Simulation summary

PBEsol predicts that anti-Ruddlesden-Popper Ca4Sb2O (I4/mmm) (+0.8% biaxial strain in the (001) plane) has an a-axis lattice constant of 4.686 Å, a c of 16.06 Å, a mass density of 3.953 g/cc, an average nearest-neighbour interatomic distance of 2.659 Å, a minimum first-shell coordination distance d<sub>min</sub> of Sb of 3.154 Å and a maximum first-shell bond length around antimony of 3.338 Å. Experiment gives unstrained Ca4Sb2O (I4/mmm) a = 4.677 Å.